DFT results

| compound | symmetry | theory | remark | result | lab value |
|---|---|---|---|---|---|
| CaBiSbO$_{4}$ | Cm, No. 8 | SevenNet-l3i5 (machine-learned potential) | - | shear modulus (Hill average) 17.01 GPa; Young's modulus (Hill average) 44.12 GPa; highest zone-centre vibration of the computed cell 521.1 cm⁻¹; energy of mixing from CaBi2O4 and CaSb2O4 in the C2/m structure 11.62 meV/atom; Poisson's ratio (Hill average) 0.297; longitudinal speed of sound in a polycrystal 3.156 km/s | - |
| La$_{2}$Pd$_{5}$Pt$_{3}$Al$_{6}$ | Pm, No. 6 | SevenNet-0 (machine-learned potential) | - | shear modulus (Hill average) 24.60 GPa; Young's modulus (Hill average) 68.28 GPa; highest zone-centre vibration of the computed cell 373.1 cm⁻¹; energy of mixing from LaPt4Al3 and LaPd4Al3 in the R-3m structure 27.88 meV/atom; Poisson's ratio (Hill average) 0.388; longitudinal speed of sound in a polycrystal 3.879 km/s | - |
| LaPd$_{4}$In$_{2}$ | I4/mmm, No. 139 | PET-OMat-S (machine-learned potential) | - | shear modulus (Hill average) 29.92 GPa; Young's modulus (Hill average) 81.67 GPa; elastic constant C11 159.8 GPa; elastic constant C12 90.93 GPa; elastic constant C13 66.01 GPa; elastic constant C33 145.9 GPa | - |
| Ir$_{2}$Ni$_{3}$ | R$\bar{3}$m, No. 166 | PET-OMat-S (machine-learned potential) | - | shear modulus (Hill average) 120.1 GPa; Young's modulus (Hill average) 309.2 GPa; elastic constant C11 444.1 GPa; elastic constant C12 172.2 GPa; elastic constant C13 142.9 GPa; elastic constant C33 386.7 GPa | - |
| ordered In$_{0.6}$Al$_{0.4}$P$_{0.6}$Sb$_{0.4}$ | R3m, No. 160 | PET-OMat-S+D3(BJ) (machine-learned potential) | - | shear modulus (Hill average) 26.48 GPa; Young's modulus (Hill average) 68.93 GPa; elastic constant C11 95.04 GPa; elastic constant C12 38.73 GPa; elastic constant C13 34.96 GPa; elastic constant C33 115.3 GPa | - |
| ordered TiCrAl$_{0.5}$Ga$_{5.5}$ | Fmm2, No. 42 | MACE-MPA-0 (machine-learned potential) | - | shear modulus (Hill average) 54.89 GPa; Young's modulus (Hill average) 138.6 GPa; highest zone-centre vibration of the computed cell 265.6 cm⁻¹; energy of mixing from TiCrAl6 and TiCrGa6 in the P4/mmm structure -3.974 meV/atom; Poisson's ratio (Hill average) 0.262; longitudinal speed of sound in a polycrystal 5.035 km/s | - |
| BaInP | Pnma, No. 62 | SevenNet-0 (machine-learned potential) | - | shear modulus (Hill average) 14.90 GPa; Young's modulus (Hill average) 39.04 GPa; Poisson's ratio (Hill average) 0.310; longitudinal speed of sound in a polycrystal 3.304 km/s; transverse speed of sound in a polycrystal 1.733 km/s; elastic Debye temperature 182.5 K | - |
| Sr2Zn2InGa5 | C2 | PET-OMat-S (machine-learned potential) | - | shear modulus (Hill average) 21.12 GPa; Young's modulus (Hill average) 54.26 GPa; highest zone-centre vibration of the computed cell 204.7 cm⁻¹; energy of mixing from SrZnIn3 and SrZnGa3 in the I4mm structure 6.969 meV/atom; Poisson's ratio (Hill average) 0.285; longitudinal speed of sound in a polycrystal 3.501 km/s | - |
| TiNb$_{3}$Al$_{8}$ | Cm, No. 8 | MACE-MPA-0 (machine-learned potential) | - | shear modulus (Hill average) 76.40 GPa; Young's modulus (Hill average) 194.9 GPa; highest zone-centre vibration of the computed cell 388.6 cm⁻¹; energy of mixing from TiAl2 and NbAl2 in the Cmmm structure -8.378 meV/atom; Poisson's ratio (Hill average) 0.275; longitudinal speed of sound in a polycrystal 7.254 km/s | - |
| U$_{3}$Pd$_{2}$PtIn$_{3}$ | P$\bar{6}$, No. 174 | MACE-MPA-0 (machine-learned potential) | - | shear modulus (Hill average) 31.23 GPa; Young's modulus (Hill average) 85.05 GPa; highest zone-centre vibration of the computed cell 187.0 cm⁻¹; energy of mixing from UPdIn and UPtIn in the P-62m structure -16.93 meV/atom; Poisson's ratio (Hill average) 0.362; longitudinal speed of sound in a polycrystal 3.420 km/s | - |
| MnFe$_{2}$Co | P$\bar{6}$m2, No. 187 | MEAM (force field) | - | shear modulus (Hill average) 52.03 GPa; Young's modulus (Hill average) 142.2 GPa; elastic constant C11 249.3 GPa; elastic constant C12 146.2 GPa; elastic constant C13 127.6 GPa; elastic constant C33 296.7 GPa | - |
| Cu3Nb2O8 | P-1 | hybrid DFT (HSE06) | not the ground state | shear modulus (Hill average) 56.36 GPa; Young's modulus (Hill average) 144.9 GPa; largest spin moment on one atom 0.760 μB; Poisson's ratio (Hill average) 0.286; longitudinal speed of sound in a polycrystal 5.821 km/s; transverse speed of sound in a polycrystal 3.189 km/s | ordered moment = 0.89 μB (for Cu, the larger of two copper sites' moments, at 1.6 K, by neutron diffraction, on a powder) |
| LiAg$_{4}$Cu | Amm2, No. 38 | PET-MAD-S 1.6 (machine-learned potential) | - | shear modulus (Hill average) 27.56 GPa; Young's modulus (Hill average) 74.23 GPa; highest zone-centre vibration of the computed cell 316.9 cm⁻¹; Poisson's ratio (Hill average) 0.347; longitudinal speed of sound in a polycrystal 3.682 km/s; transverse speed of sound in a polycrystal 1.782 km/s | - |
| Hf3Sc3Mn2Ru4 | I4/mmm | MACE-MPA-0 (machine-learned potential) | - | shear modulus (Hill average) 74.78 GPa; Young's modulus (Hill average) 184.3 GPa; highest zone-centre vibration of the computed cell 262.6 cm⁻¹; energy of mixing from Sc3MnRu2 and Hf3MnRu2 in the P4/mmm structure -3.603 meV/atom; Poisson's ratio (Hill average) 0.233; longitudinal speed of sound in a polycrystal 4.686 km/s | - |
| CrCoNi$_{2}$ | P4/mmm, No. 123 | DFT (r2SCAN) | doubtful | shear modulus (Hill average) 103.7 GPa; Young's modulus (Hill average) 265.4 GPa; elastic constant C11 256.0 GPa; elastic constant C12 182.9 GPa; elastic constant C13 149.3 GPa; elastic constant C33 329.7 GPa | - |
| La$_{8}$As$_{3}$PSe$_{4}$ | C2, No. 5 | PET-OMAD-S (machine-learned potential) | - | shear modulus (Hill average) 19.79 GPa; Young's modulus (Hill average) 54.41 GPa; highest zone-centre vibration of the computed cell 217.8 cm⁻¹; energy of mixing from La2AsSe and La2PSe in the C2/c structure -0.439 meV/atom; Poisson's ratio (Hill average) 0.375; longitudinal speed of sound in a polycrystal 3.978 km/s | - |
| γ-Ge$_{3}$N$_{4}$ | - | PET-MAD-S 1.6 (machine-learned potential) | - | shear modulus (Hill average) 169.8 GPa; Young's modulus (Hill average) 410.2 GPa; elastic constant C11 379.4 GPa; elastic constant C12 161.0 GPa; elastic constant C44 228.3 GPa; Poisson's ratio (Hill average) 0.208 | shear modulus = 188 GPa (laser ultrasonics) |
| WCo2Ni | I-4m2 | SevenNet-0 (machine-learned potential) | - | shear modulus (Hill average) 73.01 GPa; Young's modulus (Hill average) 199.7 GPa; elastic constant C11 300.6 GPa; elastic constant C12 236.4 GPa; elastic constant C13 217.6 GPa; elastic constant C33 323.4 GPa | - |
| K$_{4}$Bi$_{3}$SbS$_{4}$Se$_{4}$ | Cm, No. 8 | PET-MAD-S 1.6 (machine-learned potential) | - | shear modulus (Hill average) 18.12 GPa; Young's modulus (Hill average) 44.03 GPa; highest zone-centre vibration of the computed cell 264.0 cm⁻¹; Poisson's ratio (Hill average) 0.215; longitudinal speed of sound in a polycrystal 3.232 km/s; transverse speed of sound in a polycrystal 1.948 km/s | - |
| La$_{3}$Pd | Cmcm, No. 63 | PET-OMat-S (machine-learned potential) | - | shear modulus (Hill average) 14.96 GPa; Young's modulus (Hill average) 38.63 GPa; Poisson's ratio (Hill average) 0.291; longitudinal speed of sound in a polycrystal 2.720 km/s; transverse speed of sound in a polycrystal 1.477 km/s; elastic Debye temperature 155.1 K | - |
| Ta$_{8}$Nb | I4/mmm, No. 139 | MACE-MPA-0 (machine-learned potential) | - | shear modulus (Hill average) 31.80 GPa; Young's modulus (Hill average) 90.49 GPa; elastic constant C11 239.0 GPa; elastic constant C12 175.5 GPa; elastic constant C13 174.6 GPa; elastic constant C33 236.4 GPa | - |
| ZrTiTa$_{3}$Si$_{4}$ | P2$_{1}$, No. 4 | MACE-MPA-0 (machine-learned potential) | - | shear modulus (Hill average) 102.2 GPa; Young's modulus (Hill average) 260.2 GPa; highest zone-centre vibration of the computed cell 461.8 cm⁻¹; energy of mixing from Ti2Ta3Si4 and Zr2Ta3Si4 in the P21/c structure 5.222 meV/atom; Poisson's ratio (Hill average) 0.273; longitudinal speed of sound in a polycrystal 6.046 km/s | - |
| CaZn$_{2}$Bi$_{2}$ | P$\bar{3}$m1, No. 164 | SevenNet-l3i5 (machine-learned potential) | - | shear modulus (Hill average) 6.34 GPa; Young's modulus (Hill average) 17.90 GPa; elastic constant C11 49.22 GPa; elastic constant C12 29.78 GPa; elastic constant C13 29.65 GPa; elastic constant C33 32.87 GPa | - |
| RuNiCu | Imm2, No. 44 | MACE-MPA-0 (machine-learned potential) | - | shear modulus (Hill average) 76.54 GPa; Young's modulus (Hill average) 204.2 GPa; Poisson's ratio (Hill average) 0.334; longitudinal speed of sound in a polycrystal 5.536 km/s; transverse speed of sound in a polycrystal 2.765 km/s; elastic Debye temperature 399.6 K | - |